Simulation summary

Compound & Symmetry & System & Theory & Result & measured \\
\hline
δ-GaSe & P6₃mc, #186 & - & PBEsol+D3(BJ) & theoretical band gap E_g 0.78 eV & GaSe (P63mc): band gap = 2.3 eV (film, 3 layers, 77 K, scanning tunnelling spectroscopy) \\
CdMg₂ZnO₄ & Amm2, #38 & - & MACE-MPA-0 (machine-learned potential) & transverse wave speed c_T in a polycrystalline solid 2.529 km s⁻¹; Θ_D (elastic) 351.9 K & - \\
ordered Ta₀.₂₅Nb₀.₇₅Sb & Pmm2, #25 & neutral Sb_Ta, 32-atom cell, from the pure elements & r2SCAN & formation enthalpy 2.72 eV & - \\
Ti₄C₃N & R-3m, #166 & - & PBE & mean density of states in a window of roughly ±0.2 eV centred on E_F 0.203 states/eV per atom & - \\
ZrO2 & Pnma & (010) surface, 3.4 Å film & AM05 & EA 2.74 eV & ZrO2 (phase not stated): electron affinity = 2.5 eV \\
Sb₂S₃ & R-3m, #166 & atomically thin sheet, 1 layer & PBE+D3(BJ) & cleaving energy 0.35 J m⁻² & - \\
ordered AlP₀.₅As₀.₅ (11-20) & R3m, #160 & 11.9 Å film & LDA & theoretical smallest direct gap 1.468 eV & - \\
HfZrCO (11-20) & R3m, #160 & 9.7 Å film & PBEsol & mean density of states in a window of roughly ±0.2 eV centred on E_F 0.375 states/eV per atom & - \\
HfTi₂N₃ & P-3m1, #164 & - & PBEsol & bulk modulus 286 GPa & - \\
FeB-type ZrSi & - & under -1.6% of biaxial strain in the (001) plane & LDA & mean density of states in a window of roughly ±0.4 eV centred on E_F 0.303 states/eV per atom & - \\
InGa₂AlSb₂As₂ & Cm, #8 & - & PBE & highest zone-center phonon frequency of the computed cell 338.2 cm⁻¹; E_mix (ref. InGa₂AlSb₄ and InGa₂AlAs₄, both Cm) 19.17 meV per atom & - \\
NbMo (110) & Pm-3m, #221 & 11.4 Å film & PBE & work function 4.44 eV & - \\
TaTiN₂ & P4/mmm, #123 & - & LDA & mean density of states in a window of roughly ±0.4 eV centred on E_F 0.432 states/eV per atom & - \\
ilmenite-type MgGeO3 & R-3 & (0001) surface, 9.2 Å film & HSEsol & ionization energy 7.15 eV & - \\
beta-PtI₂ & - & - & PBEsol & atomic volume 31.7 Å^3/atom & - \\
Ca₂N (11-20) & R-3m, #166 & 3.6 Å film & PBEsol & average nearest-neighbor distance ⟨d_NN⟩ 2.181 Å; film thickness (nucleus to nucleus) 1.892 Å; shortest interatomic distance d_min 2.181 Å & - \\